First-principles data

crystal & space group & system & method & remark & result & experiment \\
\hline
TiMoS5 & Pmn21 & at 4 GPa & PBE & - & cell volume per atom 20.6 Å³/atom & - \\
YGaO$_{3}$ & No. 167 & - & PBE & - & electron band mass 0.50 mₑ & - \\
RbAlO2 & Fd-3m & +2.4% biaxial strain in the (001) plane & PET-OMAD-S (machine-learned potential) & - & strain energy 4.467 meV per atom; mean in-plane normal stress in the tension-positive convention 1.772 GPa & - \\
SrCaTi2O6 & P4mm & +3.6% biaxial strain in the (001) plane & PBEsol & - & cell parameter a 3.995 Å; c-axis length 7.607 Å; mass per unit volume 4.369 g/cc; nearest-neighbor distance averaged over all atoms 2.096 Å; minimum first-shell coordination distance d$_{min}$ of Sr 2.753 Å; ε$_{zz}$ (z normal to the (001) plane) -2.953 % & - \\
B1 yttrium monobismuthide & - & - & PBEsol & - & ΔE$_{f}$ -0.96 eV per atom & formation enthalpy -44 kcal/mol (NaCl type) \\
W$_{3}$SnS$_{5}$Se$_{3}$ & No. 156 & -3% uniaxial strain parallel to [11-20] & PBE+D3(BJ) & - & mean ε$_{trans}$ 0.739 % & - \\
W3NbS4Te4 & Pm & -1.2% biaxial strain in the (010) plane & r²SCAN+D3(BJ) & - & longest center-to-vertex distance in the Nb coordination polyhedron 2.411 Å; ε$_{zz}$ (z normal to the (010) plane) 0.485 % & - \\
tetraindium triselenide & No. 58 & biaxially strained by +3.6% in the (001) plane & PBEsol & - & cell parameter a 12.72 Å; unit cell dimension b 15.40 Å; c-axis length 4.038 Å; mass per unit volume 5.846 g/cc; nearest-neighbor distance averaged over all atoms 2.729 Å; minimum first-shell coordination distance d$_{min}$ of Se 2.643 Å & In4Se3 (Pnnm): a = 15.287, b = 12.306, c = 4.08 Å (powder X-ray diffraction, on the paper's own axes) \\
Al5AsSb4 & Imm2 & - & SevenNet-0+D3(BJ) (machine-learned potential) & - & incompressibility 58 GPa & - \\
PbGe$_{3}$SSe$_{3}$ & No. 160 & - & SevenNet-0 (machine-learned potential) & doubtful: it relaxed to a cell whose proportions differ from the given one's by over 8%; without LO-TO splitting & ω$_{max}$(Γ) 226 cm⁻¹ & - \\
In$_{7}$P$_{3}$Sb$_{4}$ & No. 44 & - & MACE-MPA-0 (machine-learned potential) & - & ΔE$_{f}$ -0.14 eV per atom & - \\
In2Ga2SSe3 & - & sheet, +1.5% biaxial strain in its plane & GLLB-SC & - & electron band mass 0.22 mₑ & - \\